DFT results

Formula	Space group	System	measured	Functional	Volume [Å^3/atom]
CdZn3Se4	Pmm2	+3.6% biaxial strain in the (100) plane	-	DFT-PBE	26
HfSnO$_{2}$S$_{2}$	Cmmm, orthorhombic	at 16 GPa	-	DFT-PBEsol	15
ordered In$_{0.75}$Ga$_{0.25}$P	P$\bar{4}$m2, tetragonal	-1.6% biaxial strain in the (001) plane	-	PBE+D3	24
ordered HgS$_{0.5}$Se$_{0.5}$	P1, triclinic	-	-	DFT-PBEsol	27
TiPS$_{3}$	R$\bar{3}$, rhombohedral	+2% biaxial strain in the (0001) plane	-	PBE+D3(BJ)	18
Cd$_{2}$ZnSe$_{3}$	Imm2, orthorhombic	-	-	DFT-r2SCAN	27
Ta$_{2}$Nb$_{3}$VN$_{6}$	P3m1, trigonal	+2% uniaxial strain along [1-100]	-	DFT-PBEsol	10
MgHgH3F	Amm2	at 2 GPa	-	PW91	12
1T-NbSe$_{2}$	-	-3% biaxial strain in the (0001) plane	unstrained NbSe2 (P-6m2): volume 22.24 Å³/atom (diffraction)	r²SCAN+rVV10	21
K$_{3}$BiCl$_{6}$	Fm$\bar{3}$m, cubic	-	-	DFT-r2SCAN	35
ZrTa$_{6}$C$_{7}$	R$\bar{3}$m, rhombohedral	-1% uniaxial strain along [0001]	-	PET-OMAD-S (machine-learned potential)	11
Ti$_{3}$Co$_{3}$GeSi$_{2}$	P$\bar{6}$2m, hexagonal	+1.6% biaxial strain in the (0001) plane	-	DFT-PBE	14